{"formula": "thortveitite-type indium disilicate", "case": "+1% uniaxial strain parallel to [001]", "xc": "MACE-MPA-0 (machine-learned potential)", "average volume per atom [Å³/atom]": 12.5, "experiment": "unstrained In2Si2O7 (C2/m): volume 11.89 Å³/atom (300 K, diffraction)"}
{"formula": "cubic intermetallic CoPt7", "sg": "Fm-3m", "xc": "DFT-LDA", "isotropic aggregate V_S [km/s]": 2.141, "elastic Debye temperature θ_D [K]": 295.5}
{"formula": "tetragonal Ir2Si3 (iridium silicide)", "sg": "P-4c2", "xc": "N12", "remark": "doubtful: it includes the strain energy of another functional's geometry", "E_form [eV atom⁻¹]": -0.53}
{"formula": "triclinic C4H8N3O4As", "sg": "P1", "xc": "rVV10", "average volume per atom [Å³/atom]": 9.8}
{"formula": "trigonal TaSn2S3Se3", "sg": "P3m1", "case": "at the lattice parameters of TaPt2S3Se3", "xc": "HSE06+D3(BJ)", "density of electronic states g(E) within roughly 0.2 eV on either side of the Fermi level [states/eV per atom]": 0.165}
{"formula": "CsHgCoH6", "sg": "P312", "case": "at 3 GPa", "xc": "optB86b-vdW", "calculated bandgap [eV]": 1.57}
{"formula": "tetragonal intermetallic MgAg5Zn2", "sg": "I4/mmm", "xc": "PET-OMAD-S (machine-learned potential)", "C11 [GPa]": 97.43, "C12 [GPa]": 97.55, "C13 [GPa]": 95.07, "C33 [GPa]": 100.5, "C44 [GPa]": 58.05}
{"formula": "orthorhombic copper(I) dicyanamide", "sg": "Cmcm", "case": "-2% uniaxial strain parallel to [001]", "xc": "r²SCAN+D3(BJ)", "average volume per atom [Å³/atom]": 12.6}
{"formula": "orthorhombic K3SbO4", "sg": "Imm2", "xc": "DFT (PBEsol)", "average electron effective mass [m₀]": 0.50}
{"formula": "monoclinic BaCaZnSe3 (barium calcium zinc selenide)", "sg": "Cm", "xc": "r2SCAN meta-GGA", "remark": "doubtful", "average electron effective mass [m₀]": 0.27}
{"formula": "trigonal praseodymium oxyselenide", "sg": "P-3m1", "case": "at the lattice parameters of Pr2O2S", "xc": "HSE06 hybrid DFT", "magnetic moment [Bohr magnetons per atom]": 0.80}
{"formula": "trigonal Pb2Cd3SnSe6 (lead cadmium tin selenide)", "sg": "P3m1", "xc": "HSE06 hybrid DFT", "calculated smallest direct gap [eV]": 0.802, "median photon energy hν for optical transitions [eV]": 3.070}
{"formula": "monoclinic LiAgBi2Se4 (lithium silver bismuth selenide)", "sg": "P2/m", "xc": "evGW@r²SCAN", "calculated bandgap [eV]": 0.75}
{"formula": "CsCl-type AgSc", "xc": "AM05", "average volume per atom [Å³/atom]": 19.4, "experiment": "volume 19.86 Å³/atom (diffraction)"}
{"formula": "Ga2PSb", "sg": "P3m1", "case": "P3m1 order with 12% unlike pairs", "xc": "r2SCAN meta-GGA", "energy per atom referenced to the P3m1-ordered phase with 25% unlike pairs [meV atom⁻¹]": -2.495}
{"formula": "tetragonal LiBSe2", "sg": "I-42d", "xc": "DFT (PBEsol)", "E_form [eV atom⁻¹]": -0.56}